Calculated properties

Task: estimate the mBJ result for Pb4Zr3O10 (space group I4/mmm, #139).
Answer: reflectance at 589 nm 17.40 %, optical constant n at 589 nm 2.431, absorption index k at 589 nm 0.000, optical constant n at 193 nm 2.519 and absorption index k at 193 nm 1.667

Task: estimate the r²SCAN result for HfTiCSi (space group Pm) (+2% biaxial strain in the (100) plane).
Answer: atomic volume 14.5 Å3/atom

Q: What does vdW-DF-cx give for IrCo8 (space group I4/mmm, #139) (at p = 16 GPa)?
A: The net spin moment is 1.25 μB per atom.

Q: What does r²SCAN give for ZrB12 (zirconium dodecaboride) (space group Fm-3m, #225) (+2.4% biaxial strain parallel to (111))?
A: The atomic volume is 8.1 Å3/atom.
Measurements on unstrained ZrB12 (Fm-3m) find a volume of 7.81 Å³/atom (140 K, diffraction).

Q: What does HSE06 give for HfZrV2Se2Te6 (space group Pm)?
A: The net spin moment is 0.32 μB per atom.

Q: What does r²SCAN give for HfCuGa2 (space group Cmcm, #63)?
A: The longest Ga–neighbour distance in the first coordination sphere is 3.247 Å.

Q: What does r²SCAN give for TaVCN (space group R-3m, #166)?
A: The enthalpy of formation is -0.88 eV/atom.

Q: What does LDA give for W5Ir (space group Cmmm, #65)?
A: The density of electronic states g(E) within roughly 0.2 eV on either side of the Fermi level is 1.001 states/eV per atom.

Task: estimate the AM05 result for TaWCo4 (space group P-3m1, #164).
Answer: enthalpy of formation -0.15 eV/atom

Q: What does GFN1-xTB (tight binding) give for TiW3S4Se4 (space group P3m1, #156)?
A: The modulus of rigidity (Hill average) is 27.74 GPa, the Young's modulus E in the Hill approximation is 71.42 GPa, the elastic stiffness coefficient c11 is 169.3 GPa, the elastic stiffness coefficient c12 is 32.46 GPa, the elastic stiffness coefficient c13 is 14.42 GPa and the elastic stiffness coefficient c33 is 80.20 GPa.

Q: What does HISS+SOC give for niobium gallium carbide MAX phase (ε_[0001] = +0.5%, uniaxial)?
A: The calculated band gap is 0.00 eV.

Task: estimate the GGA-PBEsol result for Ba3La6CoIr2 (space group P-31m, #162).
Answer: atomic volume 36.7 Å3/atom